First-principles data

At the r2SCAN+rVV10 level, PdSe (R-3m) shows a K_0 of 67 GPa.
According to r2SCAN, CoRu₆ (R3̄m) (at 1.5 GPa) has a magnetic moment of 0.45 μB/atom.
According to HSE12, Bi₃Sn₂Au₆Sb (Amm2) (+1.6% [001] uniaxial strain) has a calculated band gap of 0.00 eV.
At the LAK level, Ge₆SnSe₈ (R3̄) (shear strain of +3.6% between the [11̄00] and [0001] directions) (remark: doubtful) shows a harmonic mean of the directional hole effective masses of 0.949 mₑ.
At the HSE06 level, Tl₄Cs₄Te₄SeS (P1̄) (-2.25% biaxial strain parallel to (001)) shows a calculated band gap of 0.00 eV.
According to r2SCAN, Fe₂Sc₄O (I4/mmm) (constrained to the Sc₄Ga₂O lattice) has a density of electronic states g(E) within roughly 0.2 eV on either side of the Fermi level of 0.831 states/eV per atom, a spin polarisation of the electronic states near the Fermi level of -21.88 % and a maximum atom-resolved spin moment of 2.792 μ_B.
At the PET-OMAD-S (machine-learned potential) level, Zr₄N₃ (Cmmm) (+1.2% biaxial strain parallel to (001)) shows an E_strain of 4.289 meV per atom and a half-trace of the in-plane stress tensor (compression negative) of 4.139 GPa.
At the PBEsol+D3 level, Zn₄Sr₂GeSi₃ (P4̄m2) (ε_biax = +2% in the (001) plane, all other strains zero) shows a density of electronic states g(E) within roughly 0.2 eV on either side of the Fermi level of 0.235 states/eV per atom.
According to PBEsol, TiW₄Nb₂Ta (R3̄m) has a calculated band gap of 0.00 eV.
According to PET-OMat-S (machine-learned potential), GaIn₃P₃As (Amm2) has an average volume per atom of 25.8 Å³ per atom.
According to r2SCAN+rVV10, C8H7Cl4N2O2 (P21/m) (at 3 GPa) has an average volume per atom of 10.3 Å³ per atom. In the lab, C8H7Cl4N2O2 (P21/m) at ambient pressure shows a volume of 11.99 Å³/atom (100 K, diffraction).
At the CHGNet 0.3.0 (machine-learned potential) level, UNi2B2C (I4/mmm) shows an average volume per atom of 10.7 Å³ per atom.
At the HSE06 level, Sc3Ti2N4 (R-3m) shows a calculated band gap of 0.00 eV.
According to HSE06, Sn₂CsBr₅ (I4/mcm) (+1.5% [110] uniaxial strain) has a calculated band gap of 3.18 eV. In experiments on unstrained Sn2CsBr5 (I4/mcm), the optical gap is 3.3 eV (powder, diffuse reflectance).
According to HSE06, In₃ScS₆ (R3̄) (+1% biaxial strain parallel to (101̄0)) has a calculated minimum direct energy gap of 2.102 eV.
At the TM level, TaBa₂O₄ (I4/mmm) shows a density of electronic states g(E) within roughly 0.2 eV on either side of the Fermi level of 0.299 states/eV per atom.